Benchmark for K3NpO2F5 (I41/a)

### Volume
| source | value | notes |
|---|---|---|
| r2SCAN+U | 16.95 Å³/atom | calculated |
| r2SCAN | 16.94 Å³/atom | calculated |
| measured | 17.12 Å³/atom | diffraction |